Simulation summary

* rhombohedral TiVSi2 in R-3m, No. 166: PET-MAD-S 1.6 (machine-learned potential) (remark: without LO-TO splitting) highest Γ-point phonon frequency 424 1/cm
* cubic RuFeCoSi in F-43m, No. 216: PBEsol (remark: without LO-TO splitting) highest Γ-point phonon frequency 314 1/cm
* MoSe2 (molybdenum(IV) selenide), sheet, isotropic in-plane strain of +2.25%: r²SCAN orientationally averaged effective hole mass (harmonic average) 2.226 m₀, strain energy Es 13.54 meV atom⁻¹, average in-plane stress (tensile positive) 3.012 N/m
* tetragonal Ge2Si in I-4m2, No. 119: PBEsol (remark: without LO-TO splitting) highest Γ-point phonon frequency 401 1/cm
* Ta3Nb3Al4 in Amm2: MACE-MPA-0 (machine-learned potential) (remark: without LO-TO splitting) highest Γ-point phonon frequency 439 1/cm
* orthorhombic K3TaNb2O9 in Cmmm, No. 65, (001) plane strained biaxially by +1.6%: MACE-MPA-0 (machine-learned potential) strain energy Es 7.899 meV atom⁻¹, mean biaxial stress (tension positive) 5.769 GPa
* In3Ga4Sb7 in R3m: PBEsol density ρ 5.611 g cm⁻³, average nearest-neighbor distance 2.694 angstrom, a 4.454 angstrom, lattice parameter c 76.25 angstrom, average nearest-neighbor distance at the 4-coordinate Sb site 2.728 angstrom
* orthorhombic Zr2NbN3 in Cmmm, No. 65: PBE density ρ 7.519 g cm⁻³, average nearest-neighbor distance 2.239 angstrom, a 4.537 angstrom, cell parameter along the b axis 13.62 angstrom, lattice parameter c 4.538 angstrom
* orthorhombic HfWFe2 in Pmmm, No. 47, constrained to the HfWRu2 lattice: PBEsol average nearest-neighbor distance 2.693 angstrom, average nearest-neighbor distance at the 14-coordinate Fe site 2.911 angstrom
* Ca2CrNiO6 in P4/mmm: PET-OMat-S (machine-learned potential) lowest optical-branch frequency at the BZ center (negative for an imaginary mode) -292.9 1/cm
* high quartz (silicon(IV) oxide), (0001) plane strained biaxially by +1%: HSE06@PBE calculated min. direct gap 7.595 eV; vs measured: unstrained SiO2 (P42/mnm): optical gap = 8.75 eV (single crystal, 290 K, optical absorption threshold)
* trigonal Cd5HgSe2Te4 in P3m1, No. 156: PBE (remark: without LO-TO splitting) highest Γ-point phonon frequency 178 1/cm
* Pt3Cd in Pm-3m: r²SCAN density ρ 17.93 g cm⁻³, average nearest-neighbor distance 2.837 angstrom, a 4.012 angstrom, average nearest-neighbor distance at the 12-coordinate Cd site 2.837 angstrom; vs measured: a = 3.977 Å (α', ordered Cu3Au type)
* Sn3Si4C3Ge4 in R3m, at 4 GPa: r²SCAN density of states N(E) averaged over approximately EF ± 0.4 eV 0.267 states/eV per atom
* HfZrSe6, sheet: r²SCAN (remark: doubtful) VBM depth below vacuum 5.46 eV
* FeSe2 in P63/mmc: PBE+D3(BJ) V/N 18.2 Å³/atom; vs measured: FeSe2 (Pnnm): volume = 16.52 Å³/atom (198 K, diffraction)
* MgZnO2 in P3m1: RPBE energy relative to the Pmc21 phase 1.53 meV atom⁻¹
* tetragonal B3P2As in I-4m2, No. 119, +1% uniaxial deformation along [100], cell otherwise fixed: GFN1-xTB (tight binding) effective mass of electrons 0.44 m₀
* wurtzite cadmium monosulfide: LDA elastic tensor component C44 15.61 GPa, Voigt-Reuss-Hill Poisson ratio ν_VRH 0.376, longitudinal sound velocity vl (polycrystalline) 4.268 km/s, speed of sound (shear waves, polycrystal) 1.900 km/s, Debye temperature from elastic constants 221.3 K; vs measured: C44 = 14.7 GPa (hexagonal, single crystal, 293 K, ultrasonic), Poisson's ratio = 0.38, longitudinal speed of sound = 4.24 km/s (wurtzite), transverse speed of sound = 1.84 km/s (wurtzite), Debye temperature = 219.32 K (wurtzite, from elastic constants)
* zinc-blende aluminum monophosphide: PBEsol+D3(BJ) calculated min. direct gap 3.116 eV; vs measured: smallest direct gap = 3.62 eV (zincblende, 298 K)
* monoclinic Co2PdNiGe4 in Pm, No. 6, (001) plane strained biaxially by +0.75%: PBE density of states N(E) averaged over approximately EF ± 0.2 eV 0.443 states/eV per atom, strain energy Es 0.988 meV atom⁻¹, mean biaxial stress (tension positive) 1.556 GPa
* monoclinic As2Te3 (diarsenic tritelluride) in C2/m, No. 12: r²SCAN+D4 V/N 29.4 Å³/atom; vs measured: volume = 28.35 Å³/atom (300 K, diffraction)
* monoclinic SnGeSb4Se8 in P2/m, No. 10: PBE calculated band-gap energy 0.00 eV
* hexagonal WSTe in P-6m2, No. 187, constrained to the ReSTe lattice: PBE+D3(BJ) average nearest-neighbor distance 2.569 angstrom, average nearest-neighbor distance at the 6-coordinate W site 2.569 angstrom